monoclinic Cu$_{2}$Ni$_{3}$Sn$_{2}$ [C2/m] / OFR2 (remark: doubtful: it includes the strain energy of another functional's geometry) / formation energy 0.09 eV atom⁻¹
orthorhombic silver copper sulfide (AgCuS) [Cmcm], under biaxial strain of -2% in the (001) plane / PBEsol+D3 (remark: doubtful: it relaxed to a cell whose proportions differ from the given one's by over 8%) / average volume per atom 16.4 Å³/atom; vs expt.: unstrained AgCuS (Cmcm): volume 18.00 Å³/atom (diffraction)
monoclinic KH$_{2}$PO$_{3}$Te [Cm] / MACE-MPA-0 (machine-learned potential) / formation energy -1.50 eV atom⁻¹
orthorhombic Hf$_{2}$Nb$_{3}$MoN$_{6}$ [Amm2] / HSE06 hybrid DFT / computed energy gap 0.00 eV
monoclinic CdZn$_{3}$SSe$_{3}$ [Cm] / GLLB-SC / hole eff. mass (directional harmonic avg.) 0.333 m_0
tetragonal Ti$_{2}$GeAs$_{3}$ [P$\bar{4}$m2] / PET-MAD-S 1.6 (machine-learned potential) / B$_{0}$ 103 GPa
orthorhombic cadmium germanium arsenide (CdGeAs$_{2}$) [Amm2], in the CdSiAs$_{2}$ lattice / HSE06 hybrid DFT / computed energy gap 0.00 eV; vs expt.: unstrained CdGeAs2 (I-42d): band gap 0.53 eV
monoclinic Cr$_{3}$W$_{2}$ [C2/m] / BEEF-vdW / formation energy 0.11 eV atom⁻¹
C2H6Zn [P21/c] / AM05 (remark: doubtful) / hole eff. mass (directional harmonic avg.) 2.500 m_0
tetragonal RhCo$_{3}$Ni$_{2}$Cu$_{6}$ [I4/mmm] / DFT-LDA / electronic density of states near the Fermi level (within about 0.4 eV) 1.246 states/eV per atom / spin polarisation in the vicinity of the Fermi level -63.40 % / maximum local spin moment 1.556 Bohr magnetons
rhombohedral Pb$_{3}$Sn$_{2}$O$_{7}$ [R$\bar{3}$c] / GGA-PBEsol / average volume per atom 22.2 Å³/atom
monoclinic CoNi$_{4}$Cu$_{2}$ [C2/m] / PBEsol+SOC / computed energy gap 0.00 eV
Zr3PtNiZnAl3 [P-6] / GGA-PBEsol / formation energy -0.74 eV atom⁻¹
orthorhombic Ti$_{2}$BN [Cmcm], uniaxial strain ε = +3% along [010] / rSCAN / electronic density of states near the Fermi level (within about 0.2 eV) 0.373 states/eV per atom
Au2In2Sn [P-3m1] / DFT-LDA / computed energy gap 0.00 eV
ZrCuSi [P63/mmc] / GGA-PBEsol (remark: without LO-TO splitting) / ω$_{max}$(Γ) 392 1/cm
antiperovskite Cu$_{4}$N / MACE-MPA-0 (machine-learned potential) / softest optical mode frequency at q = 0 (negative if unstable) 92.05 1/cm
BaSiBi2 [Cmcm] / DFT-LDA (remark: doubtful) / electronic density of states near the Fermi level (within about 0.2 eV) 0.375 states/eV per atom
C16H6Cl2N4 [P21/c], at 1 GPa / r2SCAN+D3(BJ) / cell length a 3.610 Å / b lattice parameter 18.83 Å / calculated density 1.839 g/cm^3 / mean nearest-neighbor separation 1.252 Å / minimum distance from H to its nearest neighbors 1.080 Å / maximum distance from H to its first-shell neighbors 1.082 Å
trigonal Ta$_{3}$NbW$_{2}$C$_{3}$ [P3m1], 12% unlike-species pairs, P3m1 ordering / HSEsol / electronic density of states near the Fermi level (within about 0.4 eV) 0.279 states/eV per atom
cubic Ba$_{2}$NbMoO$_{6}$ [Fm$\bar{3}$m], under 20 GPa / MS-PBEl (remark: not the ground state) / net magnetization 0.04 μB per atom
ZnBe2S2Se [C222] / GGA-PBEsol (remark: doubtful) / hole eff. mass (directional harmonic avg.) 0.459 m_0
Hf5Ti3Mo6 [Pm] / HSE06 hybrid DFT (remark: doubtful: it includes the strain energy of another functional's geometry) / formation energy 0.12 eV atom⁻¹
triclinic C$_{6}$H$_{2}$B$_{2}$Cl$_{2}$O$_{4}$ [P$\bar{1}$], under 2 GPa / vdW-DF2 (remark: doubtful) / hole eff. mass (directional harmonic avg.) 1.682 m_0